formula; symmetry; case; theory; remark; result; expt.
InAu₂SnSb₂; No. 115; -; r²SCAN; -; "crystallographic density D_x 9.372 g/cm³; mean nearest-neighbour distance 2.921 Å; length of lattice vector a 4.770 Å; unit cell dimension c 6.783 Å; mean Sn-site bond distance (CN = 4) 2.943 Å"; -
D03 GaFe₃; No. 225; pressure: 2 GPa; HISS; -; "density of states within about 0.2 eV of the Fermi energy 0.260 states/eV per atom; spin polarisation in the vicinity of the Fermi level -22.55 %; largest single-site spin moment (m_max) 3.285 Bohr magnetons"; GaFe3 (Fm-3m) at ambient pressure: ordered moment 2.5 μB (for Fe)
Sn2Pb3GeTe6; P1; -; SevenNet-l3i5 (machine-learned potential); -; "transverse elastic wave velocity in the polycrystal 1.524 km s⁻¹; elastic Debye temperature θ_D 157.2 K"; -
TaCuSi2; P4/nmm; -; MS-B86bl; -; density of states within about 0.2 eV of the Fermi energy 0.169 states/eV per atom; -
Ge₅SnS₅Te; No. 156; (0001)-plane biaxial strain: -3.6%, cell clamped out of plane; r2SCAN+rVV10; "doubtful: it relaxed to a cell whose proportions differ from the given one's by over 8%; without LO-TO splitting"; highest phonon wavenumber at q = 0 (without LO–TO splitting) 355 1/cm; -
AgV₃; No. 223; -; r²SCAN; "doubtful; without LO-TO splitting"; highest phonon wavenumber at q = 0 (without LO–TO splitting) 252 1/cm; -
ZnHgMg₂S₄; No. 121; -; PBEsol+U; -; directionally averaged hole effective mass (harmonic mean) 0.458 mₑ; -
1T-VS₂; -; -; DFT-LDA; -; "density of states within about 0.2 eV of the Fermi energy 0.656 states/eV per atom; mean carrier speed at the Fermi energy 3.557 10⁵ m/s; largest single-site spin moment (m_max) 0.000 Bohr magnetons"; -
InB₃P₃Sb; No. 156; -; HSE; -; average volume per atom 16 Å³ per atom; -
PtY₂Si; No. 38; -; r²SCAN; -; E_f -1.1 eV/atom; -
NbHfCo₄Si₄; No. 65; -; DFT-LDA; -; calculated E_g 0.0 eV; -
luzonite Cu₃AsS₄; -; -; HSE; doubtful; calculated minimum direct band gap 1.253 eV; band gap 1.2 eV
Sc₂Ge; No. 194; -; DFT-LDA; -; average volume per atom 18 Å³ per atom; -
Ag2CdSiSe2Te2; C2; -; GGA-PBEsol; -; "transverse elastic wave velocity in the polycrystal 1.604 km s⁻¹; elastic Debye temperature θ_D 178.1 K"; -
Au₂Ge₂BiSb; No. 6; -; BEEF-vdW; -; "density of states within about 0.4 eV of the Fermi energy 0.527 states/eV per atom; mixing energy relative to AuGeBi and AuGeSb in the P3m1 structure 4.155 meV atom⁻¹"; -
HgRuSrH₆; No. 160; -; WC; -; E_f -0.2 eV/atom; -
SnPbSSe; No. 160; -; GGA-PBEsol; -; "polycrystalline shear modulus in the Voigt-Reuss-Hill approximation 32.23 GPa; Hill Young's modulus E_H 81.45 GPa; elastic modulus C11 98.18 GPa; elastic modulus C12 29.37 GPa; elastic modulus C13 44.82 GPa; elastic modulus C33 82.89 GPa"; -
BiSbSeTe₂; No. 10; -; PET-OMAD-S+D3(BJ) (machine-learned potential); without LO-TO splitting; highest phonon wavenumber at q = 0 (without LO–TO splitting) 165 1/cm; -
YSrSi; No. 139; -; HSE; -; average volume per atom 30 Å³ per atom; -
Pt₅Re; No. 65; -; PET-OMat-S (machine-learned potential); -; bulk modulus K 253 GPa; -
FrNbN2; Fd-3m; -; M08-SO; -; calculated minimum direct band gap 4.729 eV; -
CsICl₂; No. 194; -; GGA-PBEsol; -; total (electronic + ionic) dielectric constant 5; -
TiP-type MoC; -; pressure: 12 GPa; HISS; -; calculated E_g 0.0 eV; MoC (phase not stated) at ambient pressure: band gap 0 eV (a metal, no gap)
ScAl3N4; P3m1; +1% biaxial strain in the (0001) plane, other dimensions held; GGA-PBEsol; -; "elastic strain energy 2.905 meV atom⁻¹; mean biaxial stress (tension positive) 4.208 GPa"; -